Simulation summary

monoclinic AuMgCsSeS [C2/m] was studied in PBEsol, where its calculated bandgap energy equals 2.04 eV.
Within HSE06, Ag2HgSnS3Se [Cm] (+2% uniaxial strain along [010]) is found to have an atomic volume of 25.9 Å3/atom.
trigonal In2AgAuPd [P3m1] was studied in PBEsol, where its min. optical phonon freq. at Γ (imag. as negative) equals 59.38 1/cm.
Within LDA, trigonal Zn3Ga3Si2TaO14 [P321] (remark: doubtful: it includes the strain energy of another functional's geometry) is found to have a formation energy per atom of -2.47 eV per atom.
Within PBEsol, BiAlS3 [P21/m] (remark: without LO-TO splitting) is found to have a maximum zone-center phonon frequency (no LO-TO splitting) of 419 1/cm.
zinc-blende AlAs (+0.75% biaxial strain in the (001) plane) was studied in r2SCAN (remark: without LO-TO splitting), where its maximum zone-center phonon frequency (no LO-TO splitting) equals 356 1/cm. Measurements on unstrained AlAs (zinc blende, F-43m) find a highest zone-centre phonon of 363 cm⁻¹ (Raman).
tetragonal Ni2ZrP2 [I4/mmm] was studied in r2SCAN (remark: without LO-TO splitting), where its maximum zone-center phonon frequency (no LO-TO splitting) equals 445 1/cm.
Within rVV10, monoclinic NiPtO4 [C2/m] is found to have a B_0 of 83 GPa.
trigonal Zr2S [P-3m1] was studied in r2SCAN, where its min. optical phonon freq. at Γ (imag. as negative) equals 125.2 1/cm.
ZrS3 [P21/m] was studied in r²SCAN+D3(BJ), where its unit-cell edge length a equals 5.134 Å, its lattice parameter b equals 3.633 Å, its lattice parameter c equals 8.981 Å, its crystallographic density D_x equals 3.746 g/cm3, its mean NN distance equals 2.332 Å and its angle between the a and c axes of the conventional cell equals 97.27 degrees. Experimentally, it has a = 5.111, b = 3.618, c = 8.973 Å (powder XRD at room temperature, on the paper's own axes) and a density of 3.82 g/cm³.
orthorhombic ZrHfFe2Mn2Si4 [C222] was studied in AM05 (remark: doubtful: it includes the strain energy of another functional's geometry), where its formation energy per atom equals -0.65 eV per atom.
orthorhombic AgCs2Sb [Cmcm] was studied in PET-OMat-S+D3(BJ) (machine-learned potential), where its atomic volume equals 41.0 Å3/atom.